We ran DFT-PBE on Nb4CNS2(11-20) surface (P-3m1) (5.0 Å film) and found that its mean nearest-neighbor separation is 2.218 Å, its slab thickness between the outermost nuclei is 3.769 Å and its minimum distance between any two atoms is 2.039 Å. We ran PBE+D3(BJ) on Hf2SnS2Se4 (Cm) and found that its cell volume per atom is 24.1 Å3/atom. We ran WC on VTiBa2O6 (P4/mmm) (remark: doubtful: the smearing may have much effect on the result) and found that its magnetization M is 0.09 μ_B/atom. When SnGe2SeTe2(11-20) surface (P3m1) (8.3 Å film) is calculated with DFT-PBEsol, the computed smallest valence-to-conduction band gap at the same k-point is 0.677 eV. When CdZn2SSe2 (P1) is calculated with DFT-PBEsol, the cell volume per atom is 23.1 Å3/atom. When the point defect C_i^0 in rocksalt HfN (Fm-3m) (32-atom cell) is calculated with DFT-PBEsol, the max. displacement of host atoms is 1.397 Å. We ran DFT-r2SCAN on the point defect N_O (site 2 of 2) in SnZnSc2O6 (R3) (16.7% N) and found that its computed largest spacing between adjacent energy levels near the Fermi level is 1.690 eV and its computed ε(lowest unoccupied) − ε(highest occupied) is 1.150 eV. When ordered Sr0.375Ca0.625 (I4/mmm) is calculated with BLYP (remark: doubtful: it includes the strain energy of another functional's geometry), the mixing energy relative to Sr and Ca in the Fm-3m structure is 18.19 meV atom⁻¹. When Sn substituting for B in a sheet of BN (1 in 16) is calculated with HSE06@PBE (remark: doubtful), the E_vac − E_VBM is 5.91 eV. When a two-dimensional structure of MnSb2F12 (P-1) (2 layers) is calculated with r2SCAN+rVV10, the electron affinity χ is 5.77 eV. When GaMoSi (P3_212) is calculated with DFT-PBE (remark: without LO-TO splitting), the top zone-centre optical mode is 344 cm^-1. We ran DFT (LDA) on GeSi2(001) surface (C2/m) (13.5 Å film, hydrogen-capped) and found that its E_vac − E_VBM is 4.27 eV. We ran DFT-PBEsol on ZrSe2(100) surface (Pca2_1) (13.3 Å film) and found that its E_vac − E_VBM is 4.10 eV. In the lab, ZrSe2 (P-3m1) shows an ionisation energy of 6.12 eV (single crystal, (001) face, photoemission). We ran MACE-MPA-0 (machine-learned potential) on ordered Zr0.5Hf0.5O2(010) surface (Pmmn) (7.1 Å film) and found that its E_surf is 0.88 J/m2. We ran MS2 on ordered ZnSe0.75S0.25 (P-43m) (remark: doubtful: it includes the strain energy of another functional's geometry) and found that its heat of formation is -0.68 eV per atom. When Sn2Si4C5Ge (Pm) is calculated with DFT-r2SCAN, the mean density of states in a window of roughly ±0.4 eV centred on EF is 0.090 states/eV per atom.